* HgCdS2 (No. 160): r²SCAN length of lattice vector a 4.178 angstrom, c 20.41 angstrom, mass density 6.091 g cm⁻³, average nearest-neighbour interatomic distance 2.552 angstrom, Cd–neighbour distance averaged over the 4 closest atoms 2.547 angstrom
* RuCuAl4 (P4/mmm): GGA-PBEsol length of lattice vector a 4.102 angstrom, c 5.791 angstrom, mass density 4.643 g cm⁻³, average nearest-neighbour interatomic distance 2.506 angstrom, Ru–neighbour distance averaged over the 8 closest atoms 2.504 angstrom
* MoW2TaS8 (No. 25), Nb_W center (site 1 of 2), 12.5% Nb: r²SCAN+D3(BJ) length of lattice vector a 3.225 angstrom, unit-cell edge length b 12.21 angstrom, c 5.587 angstrom, mean dopant–neighbour distance over the 6 closest atoms 2.454 angstrom, volume change per atom 0.419 %
* ZnCdSSe (No. 156), Cu_Zn center, 1 in 9: GGA-PBE length of lattice vector a 4.060 angstrom, c 6.853 angstrom, mean dopant–neighbour distance over the 4 closest atoms 2.409 angstrom, volume change per atom -1.064 %
* Co3FeB2 (No. 42): GGA-PBE length of lattice vector a 4.220 angstrom, unit-cell edge length b 7.142 angstrom, c 7.022 angstrom, mass density 7.980 g cm⁻³, average nearest-neighbour interatomic distance 2.129 angstrom, shortest nearest-neighbor distance 2.110 angstrom
* AlIn2P2Sb (No. 44), Ge_Sb center, 1 in 5: GGA-PBEsol length of lattice vector a 4.084 angstrom, unit-cell edge length b 4.225 angstrom, c 18.10 angstrom, mean dopant–neighbour distance over the 4 closest atoms 2.531 angstrom, volume change per atom -1.523 %
* InGa3Se4 (P3m1): PBE+D3(BJ) length of lattice vector a 3.836 angstrom, c 32.16 angstrom
* huanzalaite (magnesium tungstate): GGA-PBE length of lattice vector a 4.737 angstrom, unit-cell edge length b 5.757 angstrom, c 4.970 angstrom, mass density 6.668 g cm⁻³, average nearest-neighbour interatomic distance 1.887 angstrom, angle between the a and c axes of the conventional cell 90.65 degrees [expt.: a = 4.689, b = 5.675, c = 4.929 Å (on the paper's own axes), density = 6.8 g/cm³ (monoclinic)]